PET-OMat-S (machine-learned potential) run on trigonal FePtNi4 intermetallic [#156] finished: mean atomic volume = 12.0 A^3/atom
GGA-PBE run on VC [P-6m2] finished: mean atomic volume = 9.3 A^3/atom [observed: VC (Fm-3m): volume = 9.14 Å³/atom (diffraction)]
MACE-MPA-0 (machine-learned potential) run on tetragonal BaCuNiSb2 (barium copper nickel antimonide) [#119] finished: mean atomic volume = 23.8 A^3/atom
LDA run on TaNbO5 [Pm] finished: mean atomic volume = 13.3 A^3/atom
GGA-PBE run on cubic indium (In) [#221] finished: mean atomic volume = 28.8 A^3/atom [observed: In (I4/mmm): volume = 26.14 Å³/atom (diffraction)]
GGA-PBEsol run on orthorhombic Pt2Ge (platinum germanide) [#62] finished: mean atomic volume = 15.3 A^3/atom
PET-OMat-S (machine-learned potential) run on baddeleyite-type titanium dioxide, -1.5% biaxial strain in the (010) plane finished: mean atomic volume = 9.8 A^3/atom [observed: unstrained TiO2 (P21/c): volume = 8.68 Å³/atom (diffraction)]
GGA-PBEsol run on PdFe [C2/m] finished: mean atomic volume = 13.2 A^3/atom
GFN1-xTB (tight binding) run on trigonal Ge3C [#156] finished: mean atomic volume = 18.4 A^3/atom
PET-MAD-S 1.6 (machine-learned potential) run on orthorhombic NaLaZr2O6 (sodium lanthanum zirconium oxide) [#44], -1% uniaxial strain along [010] finished: mean atomic volume = 13.4 A^3/atom
GGA-PBEsol run on tetragonal RbLaTi2S6 (rubidium lanthanum titanium sulfide) [#123] finished: mean atomic volume = 21.1 A^3/atom
SevenNet-l3i5+D3(BJ) (machine-learned potential) run on tetragonal potassium niobate finished: mean atomic volume = 13.3 A^3/atom [observed: volume = 12.98 Å³/atom (diffraction)]